With r2SCAN+rVV10, we obtain for orthorhombic GaCuCa (#62) a volume of 19.1 Å³/atom. Experimentally, MnF3 (C2/c) has a volume of 12.55 Å³/atom (diffraction). With r2SCAN+U, we obtain for monoclinic manganese(III) fluoride (#15) a volume of 12.7 Å³/atom. In the lab, Na3NbO4 (C2/m) shows a volume of 12.25 Å³/atom (300 K, diffraction). With DFT-r2SCAN, we obtain for cubic sodium orthoniobate (#217) a volume of 12.1 Å³/atom. Experiment gives Cu2BaGe2O7 (Pnma) a volume of 13.83 Å³/atom (diffraction). With DFT-r2SCAN, we obtain for orthorhombic Cu2BaGe2O7 (#62) a volume of 13.9 Å³/atom.